Calculated properties

RbSb (P212121) was studied in MS2, where its formation energy per atom equals -0.44 eV atom⁻¹. Experimentally, it has a formation enthalpy of -100 kJ/mol, or -0.5182 eV/atom (298.15 K, National Bureau of Standards selected value).

orthorhombic FeOCl (Pmmn) was studied in DFT-LDA, where its formation energy per atom equals -1.15 eV atom⁻¹. As measured, it has a formation enthalpy of -1.431 eV/atom (powder, 298 K, calorimetry).

monoclinic AlI₃ (P2₁/c) was studied in RPBE (remark: it relaxed far from the starting structure), where its formation energy per atom equals -0.74 eV atom⁻¹. Experimentally, AlI3 (P21/c) has a formation enthalpy of -302.9 kJ/mol (polycrystal, 298.15 K, solution calorimetry).

YCrO4 (I41/amd) was studied in optB86b-vdW, where its formation energy per atom equals -2.80 eV atom⁻¹.